Computed values

1. ZrTiSe2Te2 in Pm: optB88-vdW (remark: doubtful) density of states within about 0.2 eV of the Fermi level 0.258 states/eV per atom
2. CuSbF2Br2 in Pmn21: r2SCAN+D4 calculated band gap 1.02 eV
3. VNb3Ti2N6 in P3m1: PBEsol lattice constant a 3.005 Å, lattice constant c 14.98 Å, density 7.221 g/cm³, mean distance to the nearest neighbour 2.122 Å, shortest distance from V to its first shell of neighbours 2.072 Å, longest distance from V to its first shell of neighbours 2.082 Å
4. CdPbSSe in P4/mmm: PBEsol formation energy -0.44 eV/atom
5. Al2LuLaO6 in R32: revPBE electron effective mass 1.99 m_e
6. Ni2ErSi2 in I4/mmm, +3% (100) biaxial strain: PBEsol mean in-plane stress, positive in tension 6.388 GPa
7. AlB2-type zirconium diboride: PBE resistivity times mean free path, ρλ (along c) 25.13 10⁻¹⁶ Ω m²
8. Sn3Si2C3 in P3m1: rev-vdW-DF2 volume 16.7 Å³/atom
9. NbSi3C2Ge2 in P3m1, at 6 GPa: LDA density of states within about 0.2 eV of the Fermi level 0.457 states/eV per atom
10. hexagonal tungsten mononitride in P-6m2, at 8 GPa: PBEsol volume 9.9 Å³/atom [expt.: WN (P-6m2) at ambient pressure: volume 10.23 Å³/atom (diffraction)]
11. HgSiO3 in C2/m: HSE06@PBE calculated band gap 2.26 eV
12. Co5NbTa2Ti2 in P4/mmm, +3% (110) biaxial strain: PBE volume 13.9 Å³/atom
13. ruthenium tetroxide in C2/c, at 4 GPa: r2SCAN+D3(BJ) electron effective mass 2.88 m_e
14. zirconium germanate in I-4m2, +3% (110) biaxial strain: r2SCAN volume 12.8 Å³/atom [expt.: unstrained ZrGeO4 (I41/a): volume 10.41 Å³/atom (diffraction)]
15. Sc5N3P2 in R-3m: PET-OMat-S (machine-learned potential) bulk modulus 147 GPa
16. Pt2GeSi in Pmma, +3% biaxial strain in the (001) plane: PET-OMat-S (machine-learned potential) energy relative to the unstrained cell 19.36 meV/atom, mean in-plane stress, positive in tension 6.339 GPa